At the r²SCAN level, cubic inverse perovskite Ca3GeO shows a volume of 21.0 Å³ per atom. In experiments on Ca3GeO (Pm-3m), the volume is 21.14 Å³/atom (diffraction).
According to LDA, Cd5 Mg2 Se2 Te5 in R3m, rhombohedral (remark: doubtful: it includes the strain energy of another functional's geometry) has a formation energy of -0.50 eV per atom.